Benchmark for C4H11NO3S (P21/c)

Volume
- lab: 8.63 Å³/atom (180 K, diffraction)
- calculated, r2SCAN+rVV10: 8.26 Å³/atom